Calculated properties

Task: estimate the HSE06@PBE result for ordered Sn1.5Ge0.5SiN4 (space group Pm).
Answer: computed band gap 2.27 eV

Q: What does DFT (PBEsol) give for Nb2VTaHf4N8 (space group Fmm2)?
A: The energy of formation is -1.61 eV per atom.

Q: What does DFT (PBEsol) give for Ge_Sb (site 2 of 3) in a sheet of BiSb3Se2Te4 (1 in every 6 substituted)?
A: The work function is 5.10 eV.

Q: What does DFT (PBEsol) give for the TiSc2SiO7 (010) surface (space group Cm) (4.3 Å thick film)?
A: The ionization potential is 5.34 eV.

Experiment gives GaN (P63mc) an ionisation energy of 7.5 eV (p-type; sum of electron affinity and band gap).
Task: estimate the PBE0@PBE result for the (110) surface of zinc-blende GaN (space group F-43m) (9.7 Å film).
Answer: ionization potential 7.01 eV

Experimentally, SiO2 (P42/mnm) has a volume of 7.77 Å³/atom (diffraction).
Q: What does BKS (force field) give for stishovite (SiO2)?
A: The volume is 7.6 Å³ per atom.

Task: estimate the DFT (PBEsol) result for Ge_Si^× in ordered Si0.5Ge0.5 (space group C2/c) (in the silicon-rich limit, using a cell of 64 atoms).
Answer: defect formation energy -0.01 eV

Task: estimate the DFT (PBE) result for the In4Se3 (100) surface (space group Pnnm) (12.1 Å thick film).
Answer: ionization potential 4.20 eV